Formula, Space group, Case, Functional, Atomic volume [A^3/atom], experiment
Ga₃Al₅As₄Sb₄, No. 160, -, PBEsol, 26, -
InGa3P4, Pmm2, -, HSE06, 22, -
Ga₂AlN₂P, No. 156, -, MS-PBEl, 14, -
PtSeTe, No. 12, -, HSE06+D3(BJ), 21, -
Y₂VPO₈, No. 119, -, PBEsol, 13, -
B4AsSb3, R3m, -, PBEsol, 17, -
Ba₂BiNbO₆, No. 148, -2% biaxial strain in the (0001) plane, PET-OMat-S (machine-learned potential), 16, -
Sn₂Ge₃, No. 44, -, GFN1-xTB (tight binding), 27, -
InAlP2, P-4m2, +1.5% biaxial strain in the (100) plane, LDA, 23, -
Ta₂CoRu₅, No. 139, -, PBEsol, 14, -
La₂InCuSi₂, No. 187, -, LDA, 22, -
AlSeH, No. 1, -, r2SCAN+D3(BJ), 21, -
1T-NbSe₂, -, -, GFN1-xTB (tight binding), 17, NbSe2 (P-6m2): volume 21.56 Å³/atom (diffraction)
Cu2SiSe3, Cmc21, -, B3LYP, 22, -
chalcopyrite MgSiP₂, -, +1% uniaxial strain along [110], PBEsol, 21, unstrained MgSiP2 (I-42d): volume 20.65 Å³/atom (diffraction)
Mg₂CdO₃, No. 164, +1.6% biaxial strain in the (10-10) plane, mBEEF, 11, -
TiNbO4, I-4m2, +2% uniaxial strain along [001], HSE06, 13, -
Hf₃Zn₂In, No. 123, -, r²SCAN, 19, -
CaFe₂Si₂, No. 139, +1% uniaxial strain along [100], PET-OMat-S (machine-learned potential), 15, -
NbRu₂, No. 227, -, optB86b-vdW, 15, -
ReNiB₂, No. 38, -, r²SCAN, 9, -
Nb₂VMn, No. 225, -, MACE-MPA-0 (machine-learned potential), 15, -
Ca3SiO, Imma, -1% biaxial strain in the (001) plane, PBEsol, 20, unstrained Ca3SiO (Pnma): volume 20.98 Å³/atom (diffraction)
LaPtGe2Al, I4mm, -, r²SCAN, 20, -